SnSiO4 (space group No. 5)
functional: GW (G0W0 from PBE)
computed direct gap E_g,dir: 4.851 eV

dhcp gold, uniaxially strained by -1.5% along [0001]
functional: EAM (force field)
strain energy: 1.481 meV atom⁻¹
uniaxial stress (tension positive): -1.850 GPa

perovskite-type Mn4C (space group Pm-3m)
functional: DFT (PBEsol)
remark: doubtful: it includes the strain energy of another functional's geometry
E_f: 0.0 eV per atom

InGaSe2 (space group R3m), +2.4% uniaxial strain along [11-20]
functional: PBE+D3(BJ)
cell volume per atom: 27 Å^3/atom

BaHfNi4Al6 (space group P6/mmm), +1.2% biaxial strain in the (0001) plane
functional: DFT (PBEsol)
cell volume per atom: 16 Å^3/atom

Zn3SeTe2 (space group No. 119), uniaxially strained by +1.2% along [001]
functional: PBE0@PBE
computed VBM–CBM gap: 2.6 eV

YScTa2O8 (space group No. 3), (001) in-plane biaxial strain of -1.6%
functional: HSEsol
computed VBM–CBM gap: 5.7 eV

Zr3N (space group R-3c), -0.75% biaxial strain in the (0001) plane
functional: PET-OMAD-S (machine-learned potential)
strain energy: 1.420 meV atom⁻¹
⟨σ_∥⟩ (tension positive): -1.745 GPa

InGaSb2 (space group No. 156)
functional: PBE+D3(BJ)
remark: without LO-TO splitting
highest Γ-point phonon frequency: 223 cm-1

layered hexagonal aluminum nitride
functional: rev-vdW-DF2
cell volume per atom: 10 Å^3/atom
experiment: AlN (P63mc): volume 10.43 Å³/atom (diffraction)

WZrTe4 (space group No. 187), cell parameters taken from WMoTe4
functional: rev-vdW-DF2
computed VBM–CBM gap: 0.0 eV

MoPt2 (space group No. 71), (001) in-plane biaxial strain of +1.2%
functional: PET-OMAD-S (machine-learned potential)
cell volume per atom: 15 Å^3/atom
experiment: unstrained MoPt2 (Immm): volume 15.06 Å³/atom (diffraction)

Rb2WCl3I3 (space group No. 160)
functional: SevenNet-0 (machine-learned potential)
remark: without LO-TO splitting
highest Γ-point phonon frequency: 303 cm-1

LaYPt4Pb4 (space group P4mm)
functional: DFT (PBEsol)
cell volume per atom: 24 Å^3/atom

Mg2OsH6 (space group No. 225), (111) in-plane biaxial strain of -1%
functional: DFT (PBEsol)
remark: without LO-TO splitting
highest Γ-point phonon frequency: 2104 cm-1

Ge2Si (space group No. 156)
functional: GFN1-xTB (tight binding)
cell volume per atom: 24 Å^3/atom